Computed values

Cr3Si4 in I4/mmm, (110) facet, 10.7 Å film by mBEEF => workfunction 4.46 eV
InIr2Sr2Si in P4mm by PBEsol => DOS near EF (about ±0.4 eV) 0.472 states/eV per atom
Ni2MnW in I4/mmm, (100) facet, 3.5 Å film by PBEsol => workfunction 4.63 eV
GaAl2PSb2 in Imm2 by PBEsol => mh* (harmonic average over directions) 0.158 m₀, GH 33.98 GPa, VRH-averaged elastic modulus E 85.97 GPa, polycrystalline Poisson's ratio ν (Hill average) 0.265, Vickers hardness (empirical model) 5.131 GPa
GaCuZr4 in I422, neutral Zr-on-Ga antisite, 24-atom cell by HSE06 => DOS near EF (about ±0.4 eV) 0.750 states/eV per atom
Ca2BaAs2O8 in R-3, neutral vacant As site, 26-atom cell by optB88-vdW (remark: doubtful: the cell, or its vacuum, may be too small for this result) => largest local magnetic moment (spin contribution) 0.572 μ_B
TiSi2C3 in Cm, neutral C vacancy (site 2 of 6), 48-atom cell by r2SCAN => computed highest occupied to lowest unoccupied eigenvalue gap 0.392 eV
AuCaSb in P6_3mc, (11-20) facet, 7.0 Å film by AM05 => computed Eg^dir 0.271 eV
Ba2V3O9 in P21, P substituting for V (site 1 of 3), 1 in 6 by r2SCAN => lattice parameter a 8.165 Å, b lattice parameter 5.918 Å, cell length c 9.370 Å, mean distance between the dopant and its 4 nearest neighbours 1.551 Å, relative change in mean atomic volume -2.042 %
SrPb2O2Cl2 in C2/m by r2SCAN+rVV10 => volume per atom 23.8 Å3/atom
NaLi2AsO4 in Pmn21 by evGW@r2SCAN => computed largest spacing between adjacent energy levels near the Fermi level 8.325 eV, computed highest occupied to lowest unoccupied eigenvalue gap 8.325 eV
AlGa4As5 in Cm, neutral vacant As site (site 3 of 5), 30-atom cell, from the pure elements by r2SCAN => ΔEf 3.92 eV
In2O3 in Pbcn by r2SCAN => lattice parameter a 7.991 Å, b lattice parameter 5.527 Å, cell length c 5.621 Å, density 7.427 g/cm3, average nearest-neighbour interatomic distance 2.146 Å, shortest interatomic contact 2.139 Å [experiment: a = 7.929, b = 5.482, c = 5.59 Å (powder, on the paper's own axes); In2O3 (bcc, Ia-3): density = 7.18 g/cm³]
InBPAs in Pmm2, neutral In-on-P antisite, 32-atom cell, from the pure elements by r2SCAN => ΔEf 1.30 eV
NiSr2Ge2 in C2/m, (010) facet, 6.4 Å film by PET-OMAD-S (machine-learned potential) => E_surf 0.86 J/m2
La6In2Al in P-62m, (10-10) surface, 14.6 Å film by LDA => workfunction 2.93 eV
perovskite ZnGeO3 in Pnma, Mg atom occupying a Ge lattice site, 1 in 8 by LDA => total spin moment per cell 1.923 μ_B, largest local magnetic moment (spin contribution) 0.144 μ_B
Cd4ZnSeTe4 in R3m, (11-20) surface, 4.5 Å film by SevenNet-0 (machine-learned potential) => E_surf 0.13 J/m2
In2VZr3C2 in P3m1 by MACE-MPA-0 (machine-learned potential) => GH 67.48 GPa, VRH-averaged elastic modulus E 172.6 GPa, elastic stiffness coefficient c11 224.0 GPa, elastic stiffness coefficient c12 88.81 GPa, elastic stiffness coefficient c13 79.55 GPa, elastic stiffness coefficient c33 225.4 GPa
Al2Cu2Se3Te in C2, Br atom occupying a Se lattice site (site 2 of 2), 1 in 12 by PBEsol => substitutional energy 1.57 eV
Mo13NbTa2 in P4/mmm by HISS (remark: doubtful) => DOS near EF (about ±0.4 eV) 0.336 states/eV per atom
Pd2Ta in Immm by rev-vdW-DF2 => DOS near EF (about ±0.2 eV) 0.585 states/eV per atom, average electron speed at the Fermi level 5.147 10⁵ m/s
AgMgBa in P4/nmm by SevenNet-l3i5 (machine-learned potential) => elastic stiffness coefficient c44 9.74 GPa, polycrystalline Poisson's ratio ν (Hill average) 0.327, polycrystalline P-wave velocity 2.579 km/s, transverse elastic wave velocity in the polycrystal 1.309 km/s, θD from the mean sound velocity 137.7 K
Zn3CdS3Se in P3m1, Ga atom occupying a Cd lattice site (next to 4 S), 1 in 8 by r2SCAN+D3(BJ)-ATM (remark: doubtful: the moment doesn't fit the electron count, so bands are partly filled on this k-mesh) => total spin moment per cell 0.778 μ_B, largest local magnetic moment (spin contribution) 0.203 μ_B
NiVSi in Pnma, (100) facet, 14.8 Å film by PBEsol (remark: doubtful: the cells may be in different spin or electronic states, so their differences needn't come from the stated change) => E_surf 3.27 J/m2
ZnIr3Sc2 in P-3m1, (10-10) facet, 11.5 Å film by r2SCAN+SOC => workfunction 3.81 eV
PtSn2VSe8 in P2/m, Cl atom occupying a Se lattice site (next to 1 Pt and 2 Sn), 1 in 16 by MACE-MPA-0 (machine-learned potential) (remark: doubtful: it includes the strain energy of another functional's geometry) => substitutional energy -0.71 eV
Zn2SnCdTe4 in I-4, (100) facet, 9.8 Å film by PBEsol => conduction band minimum below the vacuum level 4.26 eV
L12 Co3Ta in Pm-3m by BLYP => DOS near EF (about ±0.4 eV) 1.048 states/eV per atom
RuSr2NaO6 in P2_1/c, neutral Na-on-Sr antisite, 40-atom cell, from the pure elements by r2SCAN => ΔEf 4.45 eV
Al9Cu2Pt4 in P-1, Ag atom occupying a Cu lattice site, 1 in 4 by r2SCAN => lattice parameter a 4.222 Å, b lattice parameter 6.659 Å, cell length c 8.881 Å, mean distance between the dopant and its 11 nearest neighbours 2.722 Å, relative change in mean atomic volume 1.481 %
Ti4AuSiN2 in P-6m2, neutral Au interstitial, 32-atom cell, from the pure elements by SOGGA (remark: doubtful: it includes the strain energy of another functional's geometry) => ΔEf 1.40 eV